With PBEsol, we obtain for cubic AlTi₃N (Pm3̄m, no. 221) a formation energy from the elements of -1.06 eV atom⁻¹. With PBEsol, we obtain for hexagonal SnSiGe₂ (P6₃mc, no. 186) ((0001) in-plane biaxial strain of -1.6%) a V/N of 24.3 Å^3/atom. With PBEsol, we obtain for tetragonal SnInAg₆ (P4/mmm, no. 123) (+2% strain along the [001] axis, no transverse cell relaxation) a ⟨dNN⟩ of 2.939 angstrom, a d_min(In–first shell) of 2.939 angstrom and a first-shell In bond distance (max.) of 2.958 angstrom. Calculations on an atomically thin sheet of ReMoSe₄ (-1.6% in-plane uniaxial strain perpendicular to the shortest lattice vector) with PBE yield a D(E) averaged from about 0.2 eV below to about 0.2 eV above EF of 0.485 states/eV per atom, an E(ε) − E(0) of 2.223 meV/atom and a uniaxial stress as force per unit width (positive for tension) of -1.262 N/m. With MACE-MPA-0 (machine-learned potential), we obtain for Cu2AuAl (Fm-3m) a V/N of 14.1 Å^3/atom. Calculations on rhombohedral Pd₅SiSn (R3m, no. 160) with PBEsol (remark: doubtful: it includes the strain energy of another functional's geometry) yield a formation energy from the elements of -0.34 eV atom⁻¹. With rVV10, we obtain for hexagonal CdPbSe₂ (P6̄m2, no. 187) a V/N of 35.4 Å^3/atom. With GW (G0W0 from PBE), we obtain for 2H-WSe₂ (P6₃/mmc, no. 194) ((0001) in-plane biaxial strain of -1.2%) a calculated band gap Eg of 1.25 eV. Measurements on unstrained WSe2 (2H, P63/mmc) find a band gap of 1.2 eV. Calculations on trigonal Zn₂CdMgS₄ (P3m1, no. 156) (+1.5% uniaxial strain parallel to [0001]) with PBEsol yield a V/N of 21.5 Å^3/atom. Calculations on tetragonal GaAlP₂ (P4/mmm, no. 123) with r2SCAN yield a V/N of 16.5 Å^3/atom. With GFN1-xTB (tight binding), we obtain for tetragonal GaInN₂ (P4̄m2, no. 115) (biaxially strained by -3% in the (001) plane, cell otherwise fixed) an E(ε) − E(0) of 17.54 meV/atom and an average in-plane stress (σxx + σyy)/2 (tensile > 0) of -6.758 GPa. With HSEsol, we obtain for trigonal Mn₂MgTe₃ (P3̄m1, no. 164) (in the unit cell of CdMn₂Te₃) a net magnetization of 0.00 μB/atom. Calculations on rutile NiF2 (P42/mnm) with CHGNet 0.3.0 (machine-learned potential) (remark: not the ground state) yield a C44 of 20.88 GPa, a Poisson's ratio (Voigt–Reuss–Hill average) of 0.364, a vL (polycrystal) of 4.699 km/s, a polycrystalline transverse sound velocity of 2.171 km/s and a Debye temperature ΘD from the average sound velocity of 322.2 K. In the lab, it shows a C44 of 46.5 GPa (300 K, ultrasonic pulse superposition), a Poisson's ratio of 0.331 (rutile, 300 K, Hill average from single-crystal elastic constants, ultrasonic pulse), a longitudinal speed of sound of 6.147 km/s (rutile, 300 K, isotropic Hill average from single-crystal elastic constants, ultrasonic pulse), a transverse speed of sound of 3.088 km/s (rutile, 300 K, isotropic Hill average from single-crystal elastic constants, ultrasonic pulse) and a Debye temperature of 459 K (single crystal, from elastic constants). Calculations on InAlPAs (P3m1) (on the lattice of InGaPAs) with HSEsol yield a calculated smallest valence-to-conduction band gap at the same k-point of 1.284 eV. Calculations on monoclinic Pt₄Si₃Ge (Pm, no. 6) ((001) in-plane biaxial strain of +3%) with r2SCAN yield a calculated band gap Eg of 0.00 eV. Calculations on monoclinic HfGe₂TiO₈ (C2/m, no. 12) ((010) in-plane biaxial strain of -1%) with GW (G0W0 from PBE) yield a calculated band gap Eg of 3.16 eV. Calculations on tetragonal BiScSr₂O₆ (P4/mmm, no. 123) with PBE yield a calculated band gap Eg of 0.00 eV. Calculations on SnGe2C (P3m1) with PET-MAD-S 1.6 (machine-learned potential) (remark: doubtful: it includes the strain energy of another functional's geometry) yield a formation energy from the elements of 0.52 eV atom⁻¹. Calculations on AlGa2SbAs2 (P3m1) with r2SCAN (remark: doubtful: it includes the strain energy of another functional's geometry) yield a formation energy from the elements of -0.40 eV atom⁻¹. With PBE, we obtain for Mn3PtNi8 (P4/mmm) (+1.2% biaxial strain in the (001) plane) an a of 3.673 angstrom, a cell length c of 10.62 angstrom, a ρ of 9.608 g/cm3, a ⟨dNN⟩ of 2.531 angstrom, a d_min(Ni–first shell) of 2.517 angstrom and a first-shell Ni bond distance (max.) of 2.619 angstrom. With CHGNet 0.3.0 (machine-learned potential), we obtain for cubic Al₂Sc (Fd3̄m, no. 227) (in the unit cell of DyAl₂) an isotropic shear modulus μ (Hill approximation) of 3.41 GPa, an aggregate Young's modulus Y (VRH) of 9.97 GPa, a C11 of 49.19 GPa, a C12 of 44.29 GPa, a C44 of 4.25 GPa and a Poisson's ratio (Voigt–Reuss–Hill average) of 0.464. With PBEsol, we obtain for rhombohedral Sn₃ZrTe₈ (R3̄m, no. 166) a V/N of 31.0 Å^3/atom. With PET-OMat-S (machine-learned potential), we obtain for tetragonal ZrHfO₄ (P4̄m2, no. 115) a min. optical phonon freq. at Γ (imag. as negative) of 73.43 cm-1. With PBE, we obtain for orthorhombic AuLiS (Fddd, no. 70) (biaxially strained by +3% in the (100) plane, cell otherwise fixed) an average in-plane stress (σxx + σyy)/2 (tensile > 0) of 2.300 GPa.